Calculated properties

Q: What does r²SCAN give for MoCr3C2 in P-3m1, No. 164?
A: The largest atomic magnetic moment is 1.70 μB, the magnetic polarization J is 0.00 T, the absolute DOS spin polarization at EF is 0.00 % and the magnetic energy difference ΔE = E_other − EFM (lowest-energy other order) is -74 meV per magnetic atom.

Task: estimate the r²SCAN result for Ti7Co5B6 in P6/mmm, No. 191 (remark: the magnetic order is undecided).
Answer: largest atomic magnetic moment 1.60 μB, magnetic polarization J 0.00 T, absolute DOS spin polarization at EF 3 % and magnetic energy difference ΔE = E_other − EFM (lowest-energy other order) -1 meV per magnetic atom

Q: What does r2SCAN+U give for 2H-CuFeO2?
A: The largest atomic magnetic moment is 4.00 μB, the magnetic polarization J is 0.00 T and the magnetic energy difference ΔE = E_other − EFM (lowest-energy other order) is -12 meV per magnetic atom.
As measured, CuFeO2 (delafossite, rhombohedral, R-3m) has a saturation moment per atom of 1.25 μB (powder, in a saturating field, 8 K, pulsed-field magnetization). As measured, CuFeO2 (R-3m) has an ordered moment of 4.4 μB (for Fe, by neutron diffraction).

Task: estimate the r²SCAN result for PaMn2GaGe in I4mm, No. 107.
Answer: largest atomic magnetic moment 3.55 μB, magnetic polarization J 0.00 T, absolute DOS spin polarization at EF 0.00 % and magnetic energy difference ΔE = E_other − EFM (lowest-energy other order) -83 meV per magnetic atom

Task: estimate the r²SCAN result for Cu4MgO3 in Pmm2, No. 25 (remark: the magnetic order is undecided).
Answer: largest atomic magnetic moment 0.60 μB, magnetic polarization J 0.01 T, absolute DOS spin polarization at EF 1 % and magnetic energy difference ΔE = E_other − EFM (lowest-energy other order) -29 meV per magnetic atom

Task: estimate the r²SCAN result for SrCo2NbN3 in Cmc21, No. 36.
Answer: largest atomic magnetic moment 1.63 μB, magnetic polarization J 0.00 T and magnetic energy difference ΔE = E_other − EFM (lowest-energy other order) -20 meV per magnetic atom

Q: What does r²SCAN give for Zr2MoN3 in Cmcm, No. 63?
A: The largest atomic magnetic moment is 0.15 μB, the magnetic polarization J is 0.00 T, the absolute DOS spin polarization at EF is 0.00 % and the magnetic energy difference ΔE = E_other − EFM (lowest-energy other order) is -12.7 meV per magnetic atom.

Task: estimate the r2SCAN+U result for FeZrO4 in P1, No. 1.
Answer: largest atomic magnetic moment 3.88 μB, magnetic polarization J 0.00 T and magnetic energy difference ΔE = E_other − EFM (lowest-energy other order) -186 meV per magnetic atom

Q: What does r2SCAN+rVV10 give for Ti3S4F in P21/c, No. 14?
A: The largest atomic magnetic moment is 0.62 μB and the magnetic polarization J is 0.00 T.

Q: What does r2SCAN+rVV10 give for FeGeS2 in P-4, No. 81 (remark: the magnetic order is undecided)?
A: The largest atomic magnetic moment is 3.12 μB, the magnetic polarization J is 0.00 T, the absolute DOS spin polarization at EF is 0.00 % and the magnetic energy difference ΔE = E_other − EFM (lowest-energy other order) is -179 meV per magnetic atom.

Task: estimate the r2SCAN+U result for Al2VO4 in C2/m, No. 12.
Answer: largest atomic magnetic moment 2.17 μB, magnetic polarization J 0.00 T and magnetic energy difference ΔE = E_other − EFM (lowest-energy other order) -237 meV per magnetic atom

Q: What does r²SCAN give for CuO in P42/mmc, No. 131?
A: The largest atomic magnetic moment is 0.58 μB, the magnetic polarization J is 0.00 T and the magnetic energy difference ΔE = E_other − EFM (lowest-energy other order) is -39 meV per magnetic atom.
When CuO (monoclinic, C2/c) is measured, the ordered moment is 0.6 μB (for Cu).

Q: What does r²SCAN give for YNiRuIrPdZn in Cm, No. 8 (remark: the magnetic order is undecided)?
A: The largest atomic magnetic moment is 0.85 μB, the magnetic polarization J is 0.02 T and the absolute DOS spin polarization at EF is 4 %.

Q: What does r2SCAN+rVV10 give for LaVS4 in P1, No. 1?
A: The largest atomic magnetic moment is 1.68 μB, the magnetic polarization J is 0.00 T and the magnetic energy difference ΔE = E_other − EFM (lowest-energy other order) is -11 meV per magnetic atom.

Task: estimate the r2SCAN+rVV10 result for NiSi2Se5F in P1, No. 1.
Answer: largest atomic magnetic moment 0.63 μB, magnetic polarization J 0.00 T and absolute DOS spin polarization at EF 38 %

Q: What does r²SCAN give for Eu3Cu2Se4 in C2/c, No. 15?
A: The largest atomic magnetic moment is 6.87 μB, the magnetic polarization J is 1.11 T and the magnetic energy difference ΔE = E_other − EFM (lowest-energy other order) is 6 meV per magnetic atom.